Calculated properties

Compound, Space group, experiment, Theory, Remark, Magnetization M [μB/atom]
C15 Co2Sc, -, -, HSE, in its own antiferromagnetic order, 0.0
tetragonal FeTe, P4/nmm, -, r2SCAN+D3, D3 may have made this false; in its own antiferromagnetic order, 0.0
tetragonal Ti2Na2Sb2O, I4/mmm, -, MS2, in its own antiferromagnetic order, 0.0
half-Heusler NiMnSb, -, saturation moment per atom = 1.28 μB (C1b), optB86b-vdW, -, 1.3
δ-TiH2, Fm-3m, -, HSE, -, 0.1
cubic uranium trisilicide (USi3), Pm-3m, -, vdW-DF3-opt2, -, 0.0
monoclinic CuBa2TeO6, C2/m, -, optB86b-vdW, in its own antiferromagnetic order, 0.0
tetragonal EuLi2GeS4, I-42m, -, rVV10, -, 0.9
EuPO4, P21/c, -, PBE+D3, -, 1.0
C14 Mn2Ti, -, -, revPBE, -, 0.3
Pb2(VO)3(SeO3)5, Pnma, -, BLYP, it relaxed far from the starting structure; in its own antiferromagnetic order, 0.0
beta-FeB, Pnma, "saturation moment per atom = 0.549 μB (powder, magnetometry)", vdW-DF3-opt2, -, 0.6
pyrite-type nickel diselenide, -, -, r2SCAN0, in its own antiferromagnetic order, 0.0
orthorhombic iron diselenide, -, -, AM05, -, 0.0
orthorhombic molybdenum diiodide (MoI2), Cmce, -, revPBE, it relaxed far from the starting structure, 0.0
B2 IrY, -, -, vdW-DF3-opt2, -, 0.0
Cu2Sb-type dimanganese antimonide, -, saturation moment per atom = 0.624 μB, r2SCAN0, -, 0.3
rhombohedral chromic sulfate (Cr2(SO4)3), R-3, -, BLYP, in its own antiferromagnetic order, 0.0
Fe2MnSi, Fm-3m, saturation moment per atom = 0.44 μB (L2_1), r2SCANh, in its own antiferromagnetic order, 0.0
FeTe2O5Br, P21/c, -, LDA, it relaxed far from the starting structure, 0.0
δ-molybdenum mononitride, P6_3mc, -, LDA, -, 0.0
Mn3B4, Immm, -, BLYP, -, 0.3
molybdenum (Mo), -, -, vdW-DF2, -, 0.0
CdI2-type titanium dichloride, P-3m1, -, r2SCAN+rVV10, in its own antiferromagnetic order, 0.0
HoRh, Pm-3m, -, RPBE, 4f moments left out, 0.0
C15 HfV2, Fd-3m, -, HSEsol, in its own antiferromagnetic order, 0.0
tetragonal intermetallic HfAu2, I4/mmm, -, optB86b-vdW, -, 0.0
L21 GaTiNi2, -, -, rVV10, -, 0.0
o-FeLuO3, -, "saturation moment per atom = 0.0108 μB (orthoferrite, in a saturating field, weak ferromagnetic moment of canted antiferromagnet)", rVV10, in its own antiferromagnetic order, 0.0
Heusler SnMnCo2, -, saturation moment per atom = 1.27 μB (saturation magnetisation), HSE, in its own antiferromagnetic order, 0.0
tetragonal Sr-122 (SrFe2As2), I4/mmm, -, GGA-PBEsol, -, 0.0
cubic intermetallic ThRh3, Pm-3m, -, LDA, -, 0.0